First-principles data

| formula | symmetry | experiment | theory | Voigt–Reuss–Hill shear modulus [GPa] | E_Hill [GPa] | single-crystal elastic constant C11 [GPa] | single-crystal elastic constant C12 [GPa] | single-crystal elastic constant C13 [GPa] |
|---|---|---|---|---|---|---|---|---|
| HfO2 | P4_2/nmc, no. 137 | HfO2 (P21/c): shear modulus = 109.2 GPa (powder, sonic resonance at room temperature); HfO2 (monoclinic, P21/c): Young's modulus = 240 GPa (298 K) | r2SCAN | 64.29 | 174.4 | 396.0 | 247.2 | 71.83 |